Computed values

GeO2 (P6_3/mmc) | LDA+U | computed smallest direct gap: 2.547 eV; vs measured: GeO2 (rutile, P42/mnm): band gap 4.68 eV (10 K, optical absorption)
Al3As4B (R3m) | CAM-B3LYP | computed smallest direct gap: 4.188 eV
C4H20B4Cl2N2O6 (P-1), under 1 GPa | HSE06+D3 | computed smallest direct gap: 5.412 eV
Cd6HgS7 (R3m) | HSE06 hybrid DFT | computed smallest direct gap: 1.598 eV
Al4GaN5 (I-4m2) | OFR2 | computed smallest direct gap: 3.478 eV
Au2GaLaO4 (C2/m) | GW (G0W0 from r2SCAN) | computed smallest direct gap: 2.284 eV
AlAu2GaO4 (R-3m) | HSE12s | computed smallest direct gap: 2.732 eV | hole mass (harmonic mean over directions): 0.369 m_e | shear modulus (Hill average): 73.35 GPa | Young's modulus (Hill average): 195.4 GPa | elastic constant C11: 304.5 GPa | elastic constant C12: 108.4 GPa
stibnite S3Sb2, +0.75% [001] uniaxial strain | sX-LDA | computed smallest direct gap: 1.632 eV; vs measured: unstrained S3Sb2 (Pnma): smallest direct gap 1.72 eV (single crystal, optical absorption)
C10H10Ru (Pnma), +4.5% shear strain between [100] and [001] | r2SCAN50 | computed smallest direct gap: 8.433 eV
ScCsSe2O8 (P-3m1) | DD-RSH-CAM | computed smallest direct gap: 8.729 eV | median energy of the optical transitions: 15.43 eV
MgO4SnZn2 (Pmm2) | WC | computed smallest direct gap: 1.475 eV
BeO (Fm-3m) | DFT (PBEsol) | computed smallest direct gap: 8.627 eV; vs measured: BeO (P63mc): band gap 10.6 eV
AgAl2LiO4 (P-6m2) | HSE12s | computed smallest direct gap: 4.743 eV
AsCl2F (Cm), under 4 GPa | r2SCAN+D3(BJ) (remark: doubtful: it relaxed to a cell whose proportions differ from the given one's by over 8%) | computed smallest direct gap: 3.786 eV
Zn3P2O8 (P-1), -0.75% uniaxial strain along [010] | PBEsol+D3(BJ) | computed smallest direct gap: 3.652 eV
Rb2S4SeTe (P1) | HSE03+SOC | computed smallest direct gap: 1.837 eV
In3AlP2As2 (Cm) | HSE06 hybrid DFT | computed smallest direct gap: 1.403 eV
Hf2Pd2GaBi (P-4m2) | CAM-B3LYP | computed smallest direct gap: 2.498 eV
C52H32N6 (P-1), under 1.5 GPa | DFT-LDA | computed smallest direct gap: 1.324 eV
tetragonal O2Zr, shear strain of +0.75% between the [100] and [001] directions | rSCAN | computed smallest direct gap: 4.693 eV; vs measured: O2Zr (tetragonal, P42/nmc): smallest direct gap 5.87 eV (film, nanostructure, 5 nm layers in Al2O3 nanolaminate, Al2O3 absorption subtracted, optical transmission and reflection)
AgH4C2N3Se2 (P2_1/c), cell parameters taken from AgH4C2N3S2 | revPBE0 | computed smallest direct gap: 3.812 eV
Li4O5U (I4/m), +0.75% biaxial strain parallel to (001) | DD-r2SCANH | computed smallest direct gap: 5.087 eV
MgO4Sn3 (P4mm), under 2 GPa | AM05 | computed smallest direct gap: 1.790 eV
AlAsHRb (P6_3mc), cell parameters taken from RbAlPH | HSEsol | computed smallest direct gap: 3.149 eV | hole mass (harmonic mean over directions): 0.347 m_e
Ga2SeS (Cm), -3% uniaxial strain along [100], other dimensions held | HSE06+D3 | computed smallest direct gap: 2.556 eV | energy relative to the unstrained cell: 7.374 meV/atom | uniaxial stress, positive in tension: -3.051 GPa
NaAlCr2O8 (C2/m) | HSE06 hybrid DFT | computed smallest direct gap: 3.726 eV
LuMg3N3O3Sc2 (C2/m) | HISS | computed smallest direct gap: 2.554 eV | hole mass (harmonic mean over directions): 0.361 m_e
epsilon-InSe (P-6m2) | DD-r2SCANH | computed smallest direct gap: 1.493 eV; vs measured: band gap 1.31 eV (4 K, near-band-edge photoluminescence peak)
HgN2 (C2/m) | HSEsol+SOC | computed smallest direct gap: 1.618 eV
F8MgO2V2 (C2/m), +2% biaxial strain parallel to (001) | HSE06+D3 | computed smallest direct gap: 5.488 eV | energy relative to the unstrained cell: 2.266 meV/atom | mean in-plane stress, positive in tension: 1.556 GPa
C3H6Se (P2_1/c) | HSE06+D3(BJ) | computed smallest direct gap: 4.587 eV
B3InN4 (Cm) | HSE06 hybrid DFT | computed smallest direct gap: 1.489 eV